Calculated properties

- TiTe2 (titanium ditelluride) in R-3m, no. 166, sheet, layer count 2: rVV10 vacuum work function 5.01 eV [experiment: TiTe2 (1T-CdI2 type, P-3m1): work function 5.5 eV ((001) face, very-low-energy electron diffraction)]
- Al5NiPtBa in Imm2, no. 44, (100) slab, film thickness 8.2 Å: DFT-r2SCAN vacuum work function 3.82 eV
- Sr3V2O8 (strontium orthovanadate) in R-3m, no. 166, Ga_V center, 1 in every 4 substituted: DFT-HSE06 calculated maximum gap around the Fermi energy 3.175 eV, calculated energy of the lowest unoccupied state relative to the highest occupied state 0.000 eV, M_tot per cell 2 μB, largest local magnetic moment (spin contribution) 0.488 μB [experiment: undoped Sr3V2O8 (R-3m): optical gap 3.75 eV (powder, diffuse reflectance edge)]
- Co2AuNi5 in I4/mmm, no. 139: DFT-HSE06 total magnetic moment per atom 1.05 μB per atom
- AlB3As4 in R3m, no. 160, (11-20) slab, film thickness 5.2 Å: DFT-r2SCAN vacuum work function 5.50 eV
- Ge3Si in P3, neutral Si vacancy (site 2 of 3), 72-atom cell: DFT-PBEsol calculated energy of the lowest unoccupied state relative to the highest occupied state 0.000 eV
- PdNaKSe2 in Cmc2_1, no. 36, (110) slab, film thickness 10.7 Å: DFT-HSE06 E_vac − E_CBM 3.56 eV
- ScPt5Pd2 in I4/mmm, neutral Sc vacancy, 32-atom cell: vdW-DF-C09 density of states N(E) averaged over approximately E_F ± 0.4 eV 0.994 states/eV per atom